Calculated properties

A15 W3Si, Ge-for-Si substitution, dopant: Ge, 25%
functional: r2SCAN
lattice parameter a: 4.925 angstrom
avg. dopant–NN distance (12 neighbors): 2.772 angstrom
relative variation of the volume per atom: 0.725 %

Ti4Pd in I4/mmm, Nb substituting for Ti (next to 1 Pd and 13 Ti), 1 in 20
functional: r2SCAN
lattice parameter a: 3.131 angstrom
unit cell dimension c: 16.79 angstrom
avg. dopant–NN distance (14 neighbors): 3.012 angstrom
relative variation of the volume per atom: -0.037 %

FeCoHfSi2 in I-4m2, Ga-for-Co substitution, substituted fraction x = 1/5
functional: PBEsol
lattice parameter a: 3.731 angstrom
unit cell dimension c: 9.555 angstrom
avg. dopant–NN distance (4 neighbors): 2.380 angstrom
relative variation of the volume per atom: 1.447 %

ZrTa5C6 in Cmmm
functional: r2SCAN
lattice parameter a: 4.507 angstrom
b: 13.49 angstrom
unit cell dimension c: 4.507 angstrom
mass per unit volume: 12.95 g cm⁻³
⟨dNN⟩: 2.232 angstrom
shortest interatomic distance: 2.209 angstrom

RhBiS in P2_13
functional: r2SCAN
lattice parameter a: 6.185 angstrom
measured: a = 6.138 Å (pyrite-type derivative, 298 K)

MoN in P3m1, In-for-Mo substitution, substituted fraction x = 1/18
functional: r2SCAN
lattice parameter a: 2.873 angstrom
unit cell dimension c: 2.862 angstrom
avg. dopant–NN distance (6 neighbors): 2.302 angstrom
relative variation of the volume per atom: 1.574 %

LiWF6 in Fm-3m
functional: r2SCAN
lattice parameter a: 7.784 angstrom

RbBeF3 in P2_12_12_1
functional: HSE06
lattice parameter a: 4.644 angstrom
b: 5.761 angstrom
unit cell dimension c: 12.67 angstrom
mass per unit volume: 2.967 g cm⁻³
⟨dNN⟩: 1.784 angstrom
shortest interatomic distance: 1.512 angstrom
measured: a = 4.64 Å (diffraction, on the paper's own axes)

Y4Rh3Pt in P4/mmm, Al-for-Pt substitution, substituted fraction x = 1/4
functional: r2SCAN
lattice parameter a: 4.853 angstrom
unit cell dimension c: 6.924 angstrom
avg. dopant–NN distance (8 neighbors): 3.041 angstrom
relative variation of the volume per atom: 0.741 %

wurtzite-derived CdGeN2
functional: HSE06
lattice parameter a: 5.617 angstrom
b: 6.869 angstrom
unit cell dimension c: 5.416 angstrom
mass per unit volume: 6.772 g cm⁻³
⟨dNN⟩: 1.951 angstrom
shortest interatomic distance: 1.848 angstrom

Cd3Zn3Se5Te in Cm
functional: HSE06
lattice parameter a: 14.10 angstrom
b: 4.236 angstrom
unit cell dimension c: 11.98 angstrom
mass per unit volume: 5.424 g cm⁻³
⟨dNN⟩: 2.528 angstrom
β (conventional cell): 115.4 deg

In3Al2N2P3 in R3m
functional: r2SCAN
lattice parameter a: 3.790 angstrom
unit cell dimension c: 46.46 angstrom
mass per unit volume: 4.476 g cm⁻³
⟨dNN⟩: 2.215 angstrom
shortest interatomic distance: 1.869 angstrom